Computed values

BaAsF in Cmcm, #63 | HSE06 | theoretical electronic band gap: 0.00 eV
bcc beryllium | r2SCAN | theoretical electronic band gap: 0.00 eV; vs expt.: Be (P63/mmc): band gap = 0 eV (a metal, no gap)
La2MgRhO6 in P-1, #2 | HSE06 | theoretical electronic band gap: 1.25 eV
Tl3AmS3 in P2_1/m, #11 | HSE06 | theoretical electronic band gap: 1.35 eV
cubic perovskite thallium manganese trichloride in Pm-3m, #221 | HSE06 | theoretical electronic band gap: 4.93 eV
Tl2SnBr6 in I4/m, #87 | r²SCAN+rVV10 | theoretical electronic band gap: 1.67 eV
ordered Mg0.75Zn0.25O in Cm, #8 | HSE06 | theoretical electronic band gap: 4.32 eV
SbSiSe3 in R-3 | HSE06 | theoretical electronic band gap: 0.98 eV
Rb3Ce2AcSe6 in C2/m, #12 | HSE06 | theoretical electronic band gap: 3.11 eV
Tl3MnIn3Cl8 in R-3m, #166 | HSE06 | theoretical electronic band gap: 2.57 eV
NiIn2SnTe in P4/mmm, #123 | HSE06 | theoretical electronic band gap: 0.00 eV
In4SnS7 in Pc, #7 | HSE06 | theoretical electronic band gap: 2.59 eV